Task: estimate the G0W0@PBE result for rock-salt AgBr (structure from r2SCAN relaxation).
Answer: calculated least direct gap 3.72 eV
Measurements on AgBr (phase not stated) find a smallest direct gap of 4.44 eV (4.2 K, exciton peak plus binding energy, optical absorption).

Q: What does revTPSS give for InSb2S4Cl (C2/m)?
A: The calculated least direct gap is 1.71 eV.
As measured, InSb2S4Cl (C2/m) has a band gap of 1.8 eV (UV-vis diffuse reflectance).

Q: What does GW (G0W0@HSE06) give for In2HgCu2S5 (Cm)?
A: The calculated least direct gap is 0.97 eV.

Task: estimate the r2SCAN+rVV10 result for PuCeTl2Se4 (P2/m).
Answer: calculated least direct gap 0.29 eV